1. HfZrS4 (P2/m): PBE+D3(BJ) average volume per atom 21.7 Å^3/atom
2. monoclinic GaAlO3 (C2/m): PBEsol minimum distance between any two atoms 1.834 Å
3. SrSi$_2$ (Fddd): r2SCAN average volume per atom 22.8 Å^3/atom; vs experiment: SrSi2 (P4132): volume 23.26 Å³/atom (diffraction)
4. Sr$_3$CuFe$_2$O$_6$ (P4/mmm), neutral O self-interstitial (O$_{i}$), 48-atom cell: PBEsol (remark: doubtful) net magnetic moment of the simulation cell (spin only) 26.7 μ_B
5. Co$_2$AgCu(010) surface (Cm), 3.9 Å film: vdW-DF-cx net magnetic moment μ 0.89 Bohr magnetons per atom
6. ordered SnS$_{1.25}$Se$_{0.75}$ (Pm), 2D sheet, 2 layers: PBE+D3(BJ) (remark: doubtful) E$_{vac}$ − E$_{VBM}$ 6.04 eV
7. WMoGe2Si2 (P4mm), Mn substituting for W, 1 in 4: MACE-MPA-0 (machine-learned potential) substitution energy E$_{sub}$ 0.24 eV
8. In$_3$AlGa$_2$Zn$_3$O$_{12}$ (Cm): SevenNet-l3i5 (machine-learned potential) average volume per atom 12.0 Å^3/atom
9. BN, (110) slab, about 9 Å thick, with In for the outermost B: PBE workfunction 4.09 eV
10. BiSbTeSe$_2$ (R3m): LDA formation energy referenced to the R3m phases of BiSbTe$_3$ and BiSbSe$_3$ -17.92 meV/atom, isotropic shear modulus μ (Hill approximation) 27.45 GPa, VRH Young's modulus 68.47 GPa, C11 95.85 GPa, C12 25.88 GPa, C13 30.15 GPa
11. rock-salt HfC (Fm-3m), (001) surface, 6.9 Å film: vdW-DF2 workfunction 3.86 eV; vs experiment: HfC (Fm-3m): work function 4.63 eV
12. ordered Cd$_{0.8}$Zn$_{0.2}$S (Cm): PBEsol enthalpy of formation -0.67 eV per atom
13. Hf2CN (R-3m), neutral N interstitial, 28-atom cell, from the pure elements: PBE (remark: doubtful: it includes the strain energy of another functional's geometry) defect formation energy 2.99 eV
14. C49-TiSi$_2$: PBEsol density of electronic states g(E) within roughly 0.4 eV on either side of the Fermi level 0.282 states/eV per atom
15. Au$_2$Cu$_3$(001) surface (C2/m), 16.7 Å film: PBEsol surface energy γ 1.40 J/m²; vs experiment: Cu0.6Au0.4 (alloy): mean surface energy 0.93 J/m² (1123 K)
16. layered perovskite KLaTiO$_4$(100) surface, 9.5 Å film: PBEsol surface energy γ 0.87 J/m²
17. WSSe (Cm), 2D sheet, 1 layer: r2SCAN+rVV10 (remark: doubtful) E$_{vac}$ − E$_{VBM}$ 5.69 eV
18. InAlO3 (C2/m): PBEsol (remark: doubtful: it includes the strain energy of another functional's geometry) enthalpy of formation -2.35 eV per atom
19. CoNi3Si8 (Pm-3m), neutral Ni vacancy, 24-atom cell: r2SCAN density of electronic states g(E) within roughly 0.4 eV on either side of the Fermi level 0.200 states/eV per atom
20. NbSnS3Se (P3m1): rev-vdW-DF2 density of electronic states g(E) within roughly 0.4 eV on either side of the Fermi level 0.407 states/eV per atom
21. TiVO4 (Cmmm), (100) surface, 13.0 Å film: PW91 (remark: doubtful: it includes the strain energy of another functional's geometry) surface energy γ 0.35 J/m²
22. CoCu$_2$ (P$\bar{3}$m1): WC net magnetic moment μ 0.52 Bohr magnetons per atom
23. NaYbS2 (R-3m), (11-20) surface, 3.9 Å film: PBE (remark: 4f levels left out) E$_{vac}$ − E$_{VBM}$ 5.78 eV
24. TlF$_3$ (R$\bar{3}$c): PBE average volume per atom 17.4 Å^3/atom; vs experiment: TlF3 (Pnma): volume 12.40 Å³/atom (diffraction)
25. ordered Sn$_{0.5}$Ge$_{0.5}$S$_2$ (I4$_1$/a), 2D sheet, 2 layers: r2SCAN+D3(BJ) mean nearest-neighbor separation 2.260 Å, thickness d from the bottommost to the topmost atom 8.486 Å, mean interlayer distance 5.564 Å
26. zircon-type HfSiO$_4$(110) surface, 11.6 Å film: PBE0@PBE CBM depth below vacuum 2.43 eV
27. PdPtS2 (Pmm2), Cu substituting for Pt (site 2 of 2), 1 in 8: PBEsol substitution energy E$_{sub}$ 0.64 eV
28. ordered In$_{0.5}$Ga$_{0.5}$N (R3m): PBE (remark: doubtful: the gap is so narrow that the bands may be crossed or inverted) calculated E$_g$^dir 0.094 eV; vs experiment: In0.5Ga0.5N (alloy, wurtzite, P63mc): band gap 1.75 eV (film, 295 K, optical absorption)
29. ZrTa$_2$C$_3$(10$\bar{1}$0) surface (P$\bar{3}$m1), 11.0 Å film: PBE (remark: doubtful: it includes the strain energy of another functional's geometry) surface energy γ 3.68 J/m²
30. WC-type ZrS (P-6m2), (11-20) surface, 5.2 Å film: PBEsol (remark: doubtful: it includes the strain energy of another functional's geometry) surface energy γ 1.77 J/m²
31. MoIrCuAl$_6$(100) surface (I4mm), 8.0 Å film: PET-MAD-S 1.6 (machine-learned potential) surface energy γ 1.35 J/m²
32. Ga$_4$AlP$_4$As (Cm): r2SCAN enthalpy of formation -0.55 eV per atom